Simulation summary

formula; space group; system; expt.; functional; remark; result
Zn4CuIr3; Cmcm; -; -; r²SCAN; -; heat of formation -0.22 eV/atom
PbZnCu2Se3Te; Cm; -; -; GGA-PBEsol; -; volume per atom 24.7 Å³/atom
CrZrGe; I4/mmm; -; -; BEEF-vdW; "not the ground state; doubtful"; DOS within ~0.2 eV of EF 0.655 states/eV per atom
C4H8N2O2Se; P-1; +1% biaxial strain in the (010) plane; -; rVV10; -; theoretical minimum direct energy gap 2.254 eV
PdLi8; I4/mmm; -; -; r²SCAN; -; heat of formation -0.12 eV/atom
Ga5CoFe4; P4/mmm; +1% biaxial strain in the (001) plane; -; GGA-PBEsol; -; net spin moment 0.25 μB/atom
Bi2Ba2O5; Ima2; -; -; HSE; -; volume per atom 19.8 Å³/atom
AgCuSe (silver copper selenide); P63/mmc; -; AgCuSe (Pmmn): volume 17.57 Å³/atom (diffraction); GGA-PBEsol; -; volume per atom 17.0 Å³/atom
Ba4Hf3O10; I4/mmm; -; -; GGA-PBEsol; -; effective mass of electrons 0.49 mₑ
SnVHfS6; P3m1; spins ferromagnetic; -; HSE06+D3(BJ); -; highest spin moment of any atom 1.181 μB
Cd3PbS4; Pm; +0.75% biaxial strain in the (001) plane; -; LAK; -; effective mass of electrons 0.31 mₑ
Ga2RuZr6; P-62m; -; -; GGA-PBEsol; without LO-TO splitting; maximum zone-center phonon frequency (no LO-TO splitting) 215 1/cm
Ta2HfSiC3; R3m; -; -; r²SCAN; -; heat of formation -0.47 eV/atom
SnIn2ZnSb4; Amm2; -; -; r²SCAN; -; "calculated density 5.602 g/cm³; mean NN distance 2.739 Å"
CrNb6; C2/m; +2% biaxial strain in the (010) plane; -; GFN1-xTB (tight binding); -; "strain energy per atom 6.269 meV/atom; average in-plane stress (tensile positive) 2.514 GPa"
VGe2; I4/mmm; -; -; PET-OMAD-S (machine-learned potential); -; volume per atom 14.3 Å³/atom